DFT results

bismuth sesquioxide (Bi2O3) [P4_2/n]; r²SCAN; volume 17.1 Å³ per atom; vs measured: Bi2O3 (P-421c): volume = 16.88 Å³/atom (diffraction)
CdHfO3 [R3c]; r²SCAN; volume 12.8 Å³ per atom
BaNb3O6 [Immm]; r²SCAN; volume 13.2 Å³ per atom; vs measured: BaNb3O6 (R3m): volume = 13.19 Å³/atom (diffraction)
TlPt4Pr [I4/mmm]; r²SCAN; volume 20.6 Å³ per atom
Pd6La2Si [Immm]; r²SCAN; volume 18.8 Å³ per atom
SnInAu [F-43m]; r²SCAN; volume 24.4 Å³ per atom
Cd16TeS15 [Im-3m]; r2SCAN+rVV10; volume 20.5 Å³ per atom
Ag5YTe4 [P-1]; r2SCAN+rVV10; volume 26.3 Å³ per atom